## cubic barium hexafluorogermanate (Fm-3m)
revTPSS results
calculated E_g^dir: 6.699 eV

## orthorhombic HfTi2FeOs2Al6 (Imm2)
MACE-MPA-0 (machine-learned potential) results
average volume per atom: 14.9 Å³/atom

## trigonal InGaBP3 (P3m1), -0.5% biaxial strain in the (0001) plane
HSE06 hybrid DFT results
average volume per atom: 18.8 Å³/atom

## Sb2SSeTe (P21/m), +3% biaxial strain in the (010) plane, other dimensions held
HSEsol results
calculated VBM–CBM gap: 0.67 eV

## tetragonal BaRh2AsP (I4mm)
HISS results
calculated VBM–CBM gap: 0.00 eV

## monoclinic MgGeSb2O8 (C2/m)
r2SCAN+rVV10 results
average volume per atom: 12.2 Å³/atom

## orthorhombic Tl2Au2Se3S (Amm2), +1.2% uniaxial strain along [010]
r2SCAN meta-GGA results
remark: without LO-TO splitting
highest optical phonon frequency at Γ: 306 1/cm

## B1 magnesium oxide, +1.5% shear strain between [001] and [110]
HSE06 hybrid DFT results
calculated VBM–CBM gap: 6.45 eV
observed: unstrained MgO (Fm-3m): band gap = 7.8 eV

## monoclinic BaSrLaTaO6 (Cm)
r2SCAN+D3(BJ) results
mean electronic dielectric constant ε_∞: 4.221
static refractive index n(0) averaged over directions: 2.055

## tetragonal Ca3Li2Al (P4/mmm)
BEEF-vdW results
density of states within about 0.2 eV of the Fermi energy: 0.771 states/eV per atom

## rhombohedral SrY2Al9 (R-3m), on the lattice of LaY2Al9
M06-SX results
calculated VBM–CBM gap: 0.00 eV

## cubic NbMnRuIr (F-43m)
r2SCAN meta-GGA results
average volume per atom: 15.0 Å³/atom

## orthorhombic HfW2NbSi4 (Pmm2)
vdW-DF results
remark: doubtful: it includes the strain energy of another functional's geometry
enthalpy of formation: -0.02 eV/atom

## orthorhombic HfIn5 (Cmmm)
DFT (PBEsol) results
enthalpy of formation: -0.01 eV/atom

## tetragonal Ta8CuRuRh2 (I4/mmm), on the lattice of Zr8CuRuRh2
HSE06 hybrid DFT results
density of states within about 0.4 eV of the Fermi energy: 0.663 states/eV per atom

## rhombohedral Pb2TeBr2 (R-3m)
rVV10 results
average volume per atom: 35.6 Å³/atom

## CuAu-ordered GaAlN2, at 10 GPa
r2SCAN meta-GGA results
average volume per atom: 10.4 Å³/atom

## half-Heusler TaPtGa, +1% uniaxial strain along [110]
r2SCAN meta-GGA results
strain energy: 1.208 meV per atom
uniaxial stress σ (positive in tension): 2.186 GPa

## Al6P2AsSb3 (P3m1)
vdW-DF3-opt2 results
remark: doubtful: the gap is so narrow that the bands may be inverted
harmonic mean of the directional hole effective masses: 0.269 m₀

## tetragonal zinc cyanamide (I-42d), -1.5% uniaxial strain along [110]
DFT (PBEsol) results
strain energy: 0.499 meV per atom
uniaxial stress σ (positive in tension): -0.811 GPa

## tetragonal LaAuSb2 (P4/nmm)
r2SCAN meta-GGA results
average volume per atom: 26.5 Å³/atom
observed: volume = 25.66 Å³/atom (diffraction)

## rhombohedral Ti2AlC (R-3m), -0.5% biaxial strain in the (11-20) plane
PBEsol+DMFT results
calculated VBM–CBM gap: 0.00 eV
observed: unstrained Ti2AlC (MAX phase): band gap = 0 eV (metallic, no gap)

## tetragonal Sr2CdO3 (I4/mmm)
MACE-MPA-0 (machine-learned potential) results
G_Hill: 55.83 GPa
polycrystalline Young's modulus (Hill): 138.0 GPa
elastic stiffness coefficient c11: 151.0 GPa
elastic stiffness coefficient c12: 50.03 GPa
elastic stiffness coefficient c13: 52.91 GPa
elastic stiffness coefficient c33: 173.1 GPa

## trigonal BaInFeF6 (P3m1)
r2SCAN+rVV10 results
enthalpy of formation: -3.01 eV/atom